formula  symmetry  system  method  remark  result  experiment
hcp Re  P63/mmc  (11-20) surface, 9.6 Å film  PBEsol  -  electron work function 4.5 eV  work function = 5.08 eV (single crystal, (11-20) face, clean surface, field emission)
ordered Ge1.5Si1.5N4  #166  neutral point defect v_Ge (4-fold site), 28-atom supercell  PBE  -  calculated E_gap (HOMO-LUMO) 0.000 eV  -
MgSnSb2 (magnesium tin antimonide)  #160  -  WC  -  N(E) within ~0.4 eV of EF 0.223 states/eV per atom  -
NbPdSi (niobium palladium silicide)  #62  (0 0 1) face, 3.7 Å thick  PBE  -  N(E) within ~0.2 eV of EF 0.735 states/eV per atom  -
Al5BN6  R3  Ge substituting for B, 1 in 4  r2SCAN  -  net magnetic moment of the simulation cell (spin only) 0.999 μ_B; max. atomic spin moment ms 0.245 μ_B  -
MgSn2O3 (magnesium tin oxide)  #12  2D slab, 2 layers thick  PBE+D3(BJ)  -  direction-averaged hole mass mh (harmonic mean) 1.719 m₀  -
magnesium metasilicate (MgSiO3)  #161  (11-20) face, 7.3 Å thick  PBEsol  -  E_surf 1.3 J/m2  -
barium sulfite (BaSO3)  #62  -  MS2  doubtful: it includes the strain energy of another functional's geometry  heat of formation -2.2 eV per atom  BaSO3 (P21/m): formation enthalpy = -2.45 eV/atom (298 K)
ordered PtGe0.5Si0.5  #8  -  LDA  -  heat of formation -0.6 eV per atom  -
ordered Ge0.5Sn0.5O2  #5  -  revPBE+D3(BJ)  doubtful: it includes the strain energy of another functional's geometry  heat of formation -1.4 eV per atom  -
Cs2Rb2PCl  #166  point defect S_Cl, on 1 of 4 sublattice sites  PBE  -  lattice parameter a 5.876 Å; unit-cell edge length c 28.55 Å; mean dopant-site bond length (CN = 8) 3.566 Å; ΔV_atom/V_atom -1.803 %  -
Ge2SbAlSe5  #156  2D slab, 2 layers thick  LDA  doubtful  electron work function 4.4 eV  -
rutile-type chromium dioxide  -  (1 0 0) face, 11.0 Å thick  PBEsol  -  mean nearest-neighbour (NN) spacing 1.836 Å; z_max − z_min of the slab's atomic positions 10.60 Å; minimum distance between any two atoms 1.756 Å  -
aluminum niobate (AlNbO4)  #60  -  r2SCAN  -  lattice parameter a 4.478 Å; b-axis length 11.30 Å; unit-cell edge length c 4.760 Å  -
Rh2S3  R-3c  (0001) surface, 7.9 Å film  HSEsol  -  calculated E_gap 0.8 eV  bulk Rh2S3 (Pbcn): band gap = 0.8 eV (300 K, thermal activation)
MgZnGe2O6  R3  -  HSE06@PBE  -  calculated E_gap 4.9 eV  -